Simulation summary

DFT-PBEsol run on Co1 Ir1 Ni1 Si6 (space group Imm2) finished: average volume per atom = 13.5 A^3/atom
DFT-PBE run on Hg1 S1 Te1 Zn1 (space group P3m1) finished: average volume per atom = 28.2 A^3/atom
DFT-PBE run on Ge1 O4 V1 (space group Cmmm) finished: average volume per atom = 10.0 A^3/atom
PBE+D3(BJ) run on 3R-MoS2 (space group R3m) finished: average volume per atom = 17.2 A^3/atom; vs measured: volume = 17.73 Å³/atom (diffraction)
DFT (LDA) run on CaCo2O4 (space group Cmcm) finished: average volume per atom = 9.0 A^3/atom
DFT-PBEsol run on Ag1 In1 Te2 (space group I-42d) finished: average volume per atom = 33.0 A^3/atom; vs measured: volume = 33.02 Å³/atom (diffraction)
DFT-PBE run on Al7 Ba1 Ga1 Sr1 (space group Cm) finished: average volume per atom = 22.9 A^3/atom
PW91 run on Al1 Ir1 Nb6 (space group Pm-3) finished: average volume per atom = 17.5 A^3/atom
PBE+D3(BJ) run on F8 Sn1 Ti1 (space group Cmmm) finished: average volume per atom = 13.2 A^3/atom
PET-OMat-S (machine-learned potential) run on Ta2 W1 (space group Fmmm) finished: average volume per atom = 17.5 A^3/atom
DFT-PBE run on Pb6 S5 Se1 (space group P2/m) finished: average volume per atom = 27.6 A^3/atom
PET-OMat-S+D3(BJ) (machine-learned potential) run on ScInN2 (space group P3m1) finished: average volume per atom = 14.9 A^3/atom
DFT-PBEsol run on Ga1 In3 P1 Sb3 (space group R3m) finished: average volume per atom = 30.6 A^3/atom
MACE-MPA-0 (machine-learned potential) run on O3 Sc1 Y1 (space group R-3) finished: average volume per atom = 13.3 A^3/atom
PET-OMAD-S (machine-learned potential) run on LaSe (space group Immm) finished: average volume per atom = 27.3 A^3/atom; vs measured: LaSe (Fm-3m): volume = 27.60 Å³/atom (diffraction)
PET-OMAD-S (machine-learned potential) run on GaSb-I finished: average volume per atom = 28.5 A^3/atom